Li8SeO3 [Pm-3m]; DFT-PBE; cell volume per atom 10.6 Å³/atom
alpha-Sn [Fd-3m], -0.8% uniaxial strain along [110]; DFT (r2SCAN); cell volume per atom 35.3 Å³/atom; vs lab value: unstrained Sn (Fd-3m): volume = 34.19 Å³/atom (diffraction)